Computed values

| compound | symmetry | case | experimental value | functional | remark | result |
|---|---|---|---|---|---|---|
| tetragonal Ga3Al2P2Sb3 | I-4m2 | - | - | CAM-B3LYP | doubtful: differences from other cells or methods may come from unequal k-meshes, smearings or other settings | calculated band gap 3.83 eV |
| Sr2Pd3ZnGa4 | P-4m2 | - | - | HSE06 | - | formation energy -0.69 eV per atom |
| tetragonal intermetallic CoNi5Al | I4mm | - | - | PBEsol | - | volume 10.8 Å³ per atom |
| trigonal SbS | P-3m1 | +1% (0001) biaxial strain | - | r2SCAN+D3(BJ) | - | strain normal to the (0001) plane -1.598 % |
| BaSiO3 | R-3m | -1.5% biaxial strain in the (0001) plane | - | SCAN | - | hole mass (harmonic mean over directions) 2.071 m_e |
| Fe4Co2SiGe | P-4m2 | +4.5% shear strain between [001] and [100] | - | PBEsol | - | net magnetic moment 1.23 μB per atom |
| monoclinic C3H9Br2ITe | C2/c | - | - | r²SCAN | doubtful | mean electron effective mass 5.67 electron masses |
| cubic intermetallic Ti6RhPd | Pm-3 | using the V6RhPd cell parameters | - | rev-vdW-DF2 | doubtful: the average over energy may be far from the value at the Fermi level itself, and can even change the other way | density of states within about 0.2 eV of the Fermi level 1.216 states/eV per atom |
| trigonal boron selenide (B2Se3) | P3121 | - | - | r²SCAN | - | density 3.894 g/cm³; mean distance to the nearest neighbour 1.942 Å; lattice constant a 5.826 Å; lattice constant c 11.25 Å; mean distance from the Se site to its 2 nearest neighbours 1.962 Å |
| Hg3AsCl2Br | Pm | - | - | MACE-MPA-0 (machine-learned potential) | without LO-TO splitting | highest zone-center phonon frequency 230 cm⁻¹ |
| Ca3Ga2O6 | I4/mmm | +2% uniaxial strain along [100], other dimensions held | - | TASK | - | reflectance at 589 nm 8.239 %; refractive index at 589 nm 1.805; extinction coefficient at 589 nm 0.000; refractive index at 193 nm 2.046; extinction coefficient at 193 nm 0.187 |
| Ca2FeMoO6 | Fm-3m | - | Ca2FeMoO6 (P21/c): volume = 11.52 Å³/atom (diffraction) | r²SCAN | - | volume 11.8 Å³ per atom |
| rhombohedral intermetallic Sc2NbMo3 | R-3m | - | - | r2SCAN+rVV10 | - | volume 18.5 Å³ per atom |
| cubic Cu3AsSe4 | P-43m | -3% strain applied along the [001] axis | - | vdW-DF-C09 | - | volume 21.6 Å³ per atom |
| monoclinic C2H4Bi4 | Cc | - | - | r2SCAN+D3(BJ) | - | mean electron effective mass 0.51 electron masses |
| tetragonal CaMg2P2 (calcium magnesium phosphide) | I4/mmm | - | - | B3PW91 | - | calculated smallest direct gap 2.331 eV |
| GaBP2 | P-4m2 | - | - | r²SCAN | - | volume 15.6 Å³ per atom |
| orthorhombic Ti5C2N3 | Immm | +3% (001) biaxial strain | - | PBEsol | - | calculated band gap 0.00 eV |
| monoclinic Y4In2O (yttrium indium oxide) | P21/m | +2% biaxial (001) strain at constant perpendicular cell length | - | r²SCAN | - | calculated band gap 0.00 eV |
| rhombohedral intermetallic La4Sn3 | R-3 | - | - | r²SCAN | - | density of states within about 0.4 eV of the Fermi level 0.535 states/eV per atom; shear modulus (Hill average) 23.56 GPa; Young's modulus (Hill average) 55.56 GPa; elastic constant C11 58.82 GPa; elastic constant C12 19.83 GPa; elastic constant C13 12.81 GPa |
| monoclinic scandium dioxide (ScO2) | C2/m | -1.2% (001) biaxial strain | - | HSE06 | doubtful: the k-points may have missed a band edge, or a crossing of bands | mean electron effective mass 1.37 electron masses |
| trigonal intermetallic PdAuAl2 | P-3m1 | - | - | TM | - | volume 17.2 Å³ per atom |
| tetragonal Ti2CrIr2CuGa2 | P-4m2 | +1% strain applied along the [100] axis | - | PBEsol | - | net magnetic moment 0.15 μB per atom |
| Cu3IrCd8 | Pm-3m | - | - | PBEsol | - | lowest optical phonon at the zone centre (negative if imaginary) 66.28 cm⁻¹ |
| hexagonal TiNb2AlC2 (titanium niobium aluminum carbide) | P63/mmc | - | - | OFR2 | - | density of states within about 0.4 eV of the Fermi level 0.308 states/eV per atom |
| cubic intermetallic TiCoPtAl | F-43m | - | - | PBEsol | - | density of states within about 0.2 eV of the Fermi level 0.796 states/eV per atom; mean Fermi velocity 2.190 10⁵ m/s; spin polarisation near the Fermi level -12.09 %; elastic constant C11 187.1 GPa; elastic constant C12 196.6 GPa; elastic constant C44 106.9 GPa |
| double perovskite LiLa2RuO6 | - | +1% strain applied along the [100] axis | unstrained LiLa2RuO6 (P21/c): volume = 12.20 Å³/atom (diffraction) | r²SCAN | - | volume 12.3 Å³ per atom |
| trigonal Cs2LiCrBr6 (cesium lithium chromium bromide) | P-3m1 | spiral order, spins rotating in 120° steps | - | HSE06 | - | largest spin moment on one atom 3.029 μB; energy relative to the parallel start -0.605 meV per Cr atom |
| tetragonal intermetallic CoPd3Ni4 | I4/mmm | - | - | rVV10 | - | net magnetic moment 0.71 μB per atom |
| hexagonal CoAl6Ge2 (cobalt aluminum germanide) | P-6 | - | - | HSE06 | - | calculated band gap 0.00 eV |
| hexagonal KPtH3 (potassium platinum hydride) | P63/mmc | - | - | r²SCAN | - | lowest optical phonon at the zone centre (negative if imaginary) -330.2 cm⁻¹ |
| triclinic C4H5F3O3 | P-1 | at 3 gigapascals | C4H5F3O3 (P-1) at ambient pressure: volume = 9.98 Å³/atom (100 K, diffraction) | r2SCAN+D4 | - | volume 8.3 Å³ per atom |